{"formula": "La₂O₂Se", "sg": "C2/m", "xc": "r2SCAN+D4", "mean atomic volume [Å³ per atom]": 21, "experiment": "La2O2Se (P-3m1): volume 20.44 Å³/atom (diffraction)"}
{"formula": "NaTi2Se3", "sg": "P-3m1", "case": "j: 0.28, double counting: fixed, kelvin: 600", "xc": "PBEsol+DMFT at 600 K with J = 0.28 eV and a fixed double counting, paramagnetic", "DMFT spectral gap in the paramagnetic state [eV]": 0.0, "DMFT mass renormalization": 1.7, "DMFT Sommerfeld coefficient per mole of formula units [mJ/(mol K²)]": 30.7, "maximum persistent local magnetic moment along one axis in the paramagnetic state (DMFT) [Bohr magnetons]": 0.6, "largest DMFT instantaneous on-site magnetic moment (z component) [Bohr magnetons]": 1.57}
{"formula": "Cu₂AgLiI₄", "sg": "P4̄2m", "xc": "r2SCAN+rVV10", "E_f [eV per atom]": -0.5}
{"formula": "CoBiSr₂O₆", "sg": "P1̄", "xc": "r2SCAN", "maximum atomic magnetic moment μ_max [Bohr magnetons]": 0.10, "magnetisation μ0M [T]": 0.00, "energy of the lowest non-ferromagnetic order relative to the ferromagnetic state [meV per magnetic atom]": -107}
{"formula": "Mo₂V₄Ge₃C₃", "sg": "P6̄m2", "xc": "r2SCAN", "volumetric mass density [g/cm3]": 7.41, "formation energy with respect to competing phases [meV atom⁻¹]": 105, "cohesive energy Ec [eV per atom]": 5.71, "DOS at the Fermi level [per eV per atom]": 0.55}
{"formula": "MgTeO₃", "sg": "Pnma", "xc": "PBE", "total magnetic moment per atom [μB per atom]": 0.0}
{"formula": "Sc₃CNCl₂", "sg": "R3m", "xc": "HSE06", "calculated VBM–CBM gap [eV]": 1.2}
{"formula": "Ni₃SrB₂", "sg": "P6/mmm", "xc": "r2SCAN", "volumetric mass density [g/cm3]": 6.83, "cohesive energy Ec [eV per atom]": 4.88, "DOS at the Fermi level [per eV per atom]": 0.60}
{"formula": "AlLiSi₂O₆", "sg": "P1", "xc": "r2SCAN+D4", "volumetric mass density [g/cm3]": 2.11, "formation energy with respect to competing phases [meV atom⁻¹]": 56, "experiment": "AlLiSi2O6 (spodumene, C2/c): density 3.188 g/cm³"}
{"formula": "DyPt2Sn", "sg": "P63/mmc", "xc": "PBE", "remark": "4f moments left out", "total magnetic moment per atom [μB per atom]": 0.0}
{"formula": "LuSmO₃", "sg": "Pnma", "xc": "PBE", "remark": "4f levels left out", "calculated VBM–CBM gap [eV]": 4.3}
{"formula": "PbAg₄BaS₄", "sg": "P3̄m1", "case": "element: Ag", "xc": "harmonic phonons (PBEsol, with r2SCAN's Born charges)", "DFT-PBEsol per-axis ⟨u²⟩^(1/2) of Ag at T = 0 K [Å]": 0.0521, "DFT-PBEsol per-axis ⟨u²⟩^(1/2) of Ag at T = 298 K [Å]": 0.149}
{"formula": "BaSc2Ac2O7", "sg": "I4/mmm", "xc": "PBE", "calculated VBM–CBM gap [eV]": 3.5}
{"formula": "MoCrBr₆", "sg": "P4₂/m", "xc": "r2SCAN+rVV10", "mean atomic volume [Å³ per atom]": 29}
{"formula": "Rb₂SiF₆", "sg": "P6₃mc", "xc": "r2SCAN", "volumetric mass density [g/cm3]": 3.70, "formation energy with respect to competing phases [meV atom⁻¹]": -82, "cohesive energy Ec [eV per atom]": 4.69, "experiment": "Rb2SiF6 (Fm-3m): density 3.332 g/cm³ (293 K)"}
{"formula": "MnO", "sg": "Cccm", "xc": "r2SCAN+U", "volumetric mass density [g/cm3]": 4.83, "experiment": "MnO (manganosite, periclase group, Fm-3m): density 5.365 g/cm³"}
{"formula": "NaBeAs", "sg": "P63/mmc", "xc": "r2SCAN, on the structure from HSEsol, of the electrons alone, at long wavelengths", "index of refraction computed with r²SCAN": 2.659, "r2SCAN birefringence": 0.416}
{"formula": "chalcopyrite CuBS₂", "xc": "PBE", "mean atomic volume [Å³ per atom]": 14}
{"formula": "KBrF6", "sg": "Fm-3m", "xc": "PBE0", "calculated VBM–CBM gap [eV]": 6.2}
{"formula": "AlNaF₄", "sg": "Cmcm", "xc": "TASK", "calculated direct–fundamental bandgap difference (TASK) [eV]": 0.00}
{"formula": "TiSi₄C₅", "sg": "P3m1", "xc": "PBE", "volumetric mass density [g/cm3]": 3.45, "formation energy with respect to competing phases [meV atom⁻¹]": 169, "cohesive energy Ec [eV per atom]": 6.44}
{"formula": "NiBaF₅", "sg": "P4₂/mmc", "xc": "r2SCAN+U", "mean atomic volume [Å³ per atom]": 18}
{"formula": "TaCo2IrH", "sg": "Pmma", "xc": "r2SCAN", "mean atomic volume [Å³ per atom]": 11}
{"formula": "FeRh2O6", "sg": "P42/mnm", "case": "element: Li", "xc": "r2SCAN+U", "average voltage V_ave on Li uptake [V]": 2.98, "Li intercalation capacity [mAh/g]": 144}
{"formula": "YCs₃F₆", "sg": "Pm3̄n", "xc": "r2SCAN", "total magnetic moment per atom [μB per atom]": 0.0}
{"formula": "Si₂N₂ICl", "sg": "Pc", "xc": "PBE", "volumetric mass density [g/cm3]": 3.11, "formation energy with respect to competing phases [meV atom⁻¹]": 31, "cohesive energy Ec [eV per atom]": 4.68}
{"formula": "BeRe₂Er₂Si₃", "sg": "Cmcm", "xc": "r2SCAN", "remark": "4f moments left out", "total magnetic moment per atom [μB per atom]": 0.0}
{"formula": "Rb₂SbBrCl₄", "sg": "Cm", "xc": "HSE06", "calculated VBM–CBM gap [eV]": 3.9}
{"formula": "Cs2I", "sg": "Pnma", "xc": "PBE", "mean atomic volume [Å³ per atom]": 82}
{"formula": "RuFe₂V", "sg": "P4mm", "xc": "r2SCAN", "E_f [eV per atom]": -0.2}
{"formula": "Mn₃O₆H₂", "sg": "C2/m", "xc": "r2SCAN+U+rVV10", "calculated minimum direct band gap [eV]": 1.26}
{"formula": "VRbO₂F", "sg": "Pmm2", "xc": "r2SCAN+rVV10", "total magnetic moment per atom [μB per atom]": 0.0}